{"formula": "Ta₂TiMo₅", "sg": "#139", "xc": "r2SCAN+SOC", "volume [Å³/atom]": 16}
{"formula": "Hf2RhNi3Al2", "sg": "P3m1", "xc": "DFT-r2SCAN", "density of states within about 0.2 eV of the Fermi level [states/eV per atom]": 0.578}
{"formula": "tetrabromogermane", "sg": "#121", "case": "at 1.5 gigapascals", "xc": "r2SCAN+D3(BJ)", "volume [Å³/atom]": 30, "experimental value": "GeBr4 (P21/c) at ambient pressure: volume = 34.68 Å³/atom (93 K, diffraction)"}
{"formula": "C13H9NSe", "sg": "P212121", "case": "at 4 GPa", "xc": "r2SCAN+D3(BJ)", "calculated smallest direct gap [eV]": 2.344}
{"formula": "Sr₄BaS₅", "sg": "#139", "xc": "TASK", "mean electron mass [m_e]": 0.46}
{"formula": "FeGa", "sg": "#221", "xc": "DFT (LDA)", "density of states within about 0.2 eV of the Fermi level [states/eV per atom]": 1.129, "mean Fermi velocity [10⁵ m/s]": 2.868, "spin polarisation near the Fermi level [%]": -70.82, "largest spin moment on one atom [μB]": 0.642}
{"formula": "Ag₂CuIn", "sg": "#123", "xc": "SCAN", "density of states within about 0.2 eV of the Fermi level [states/eV per atom]": 0.281}
{"formula": "TaPdCuIn", "sg": "#216", "xc": "vdW-DF-cx", "volume [Å³/atom]": 16}
{"formula": "Ca3Ga3Si2SbO14", "sg": "P321", "case": "+3% biaxial strain in the (0001) plane", "xc": "SevenNet-l3i5 (machine-learned potential)", "volume [Å³/atom]": 13}
{"formula": "Gd₅Ga₂P", "sg": "#38", "xc": "PBE+U", "energy of formation [eV/atom]": -0.7}
{"formula": "MnNi10", "sg": "C2/m", "case": "+1.2% uniaxial strain along [010]", "xc": "PBEsol+DMFT", "largest lasting moment of a d shell in the paramagnet [μB]": 3.382, "largest instantaneous moment of a d shell [μB]": 3.580}
{"formula": "Hg₂Mg₅S₇", "sg": "#119", "xc": "DFT-r2SCAN", "mean electron mass [m_e]": 0.32}
{"formula": "C₆H₂F₂N₂O", "sg": "#19", "xc": "r2SCAN+rVV10", "mean electron mass [m_e]": 4.15}
{"formula": "Cs₂Rb₂HgSb₂", "sg": "#166", "case": "-1% (0001) biaxial strain", "xc": "RS-DDH", "calculated smallest direct gap [eV]": 1.770}
{"formula": "C₂₂H₁₄N₂O₂S", "sg": "#15", "case": "-0.8% (100) biaxial strain", "xc": "PBE0-1/3", "calculated band gap [eV]": 3.8}
{"formula": "NaAgS", "sg": "#67", "xc": "PBEsol+D3(BJ)", "calculated smallest direct gap [eV]": 2.479}